First-principles data

crystal; space group; functional; bulk modulus [GPa]; experimental value
ScNi2Si3; I4/mmm; PBEsol; 151; -
ordered HoTe₀.₂S₀.₈; R-3m; r2SCAN+rVV10; 100; -
HfVO₄; C2/m; r2SCAN+U; 152; -
Ba₂Ti₅O₉; P4/mmm; r2SCAN+rVV10; 190; -
BiSc₃Se₂; C2/c; r2SCAN; 76; -
chalcopyrite ZnSiP2; I-42d; r2SCAN+rVV10; 96; bulk modulus = 97.5 GPa (powder)
CaSmMgNbO₆; Pc; r2SCAN; 158; -
Mn₄Ta₂O₉; P-3c1; r2SCAN; 160; bulk modulus = 153.3 GPa (powder, high-pressure synchrotron XRD)
Ta₂Co₆B; Fm-3m; r2SCAN; 241; -
Ce2ZrO6; P-3m1; r2SCAN+rVV10; 213; -
MnVO₄; Cmcm; r2SCAN+U; 104; -
Sc₂WO₆; P321; r2SCAN; 172; -
TiVGaN; P6₃mc; PBEsol; 184; -
FeAl; P4/mmm; r2SCAN; 110; FeAl (B2, Pm-3m): bulk modulus = 152 GPa
BaRh5P2; Immm; r2SCAN; 146; -
CaPd₂Si; Pnma; r2SCAN; 109; -
wurtz-stannite Li₂CdSnS₄; -; r2SCAN+rVV10; 42; -
YPtBi; F-43m; PBEsol; 100; -
LiBaYTe₃; Cmcm; r2SCAN; 35; -
CuSn₂As₃; Cc; PBEsol; 63; -
GeS₂; P4₂/nmc; r2SCAN+rVV10; 35; GeS2 (amorphous): bulk modulus = 13.5 GPa
TaRuB; Pmma; r2SCAN; 308; -
Ge2Sb2Se5; P-3m1; r2SCAN+rVV10; 42; -
Co₃GaGe₂; P6/mmm; r2SCAN; 145; -
Ca3Rh2Bi3; Cmcm; PBEsol; 62; -
Os₂TaAl; Fm-3m; r2SCAN; 291; -
TlPr3O6; Ia-3; r2SCAN; 121; -
Cs₂SbBr₅; I4mm; r2SCAN+rVV10; 12; -
ScZr₄N; C2/c; r2SCAN; 104; -
Cu₈Al; I4/mmm; r2SCAN; 158; -
La₃BiSe₂; P-3m1; r2SCAN; 64; -
Sr₂BeO₃; C2/c; r2SCAN; 86; -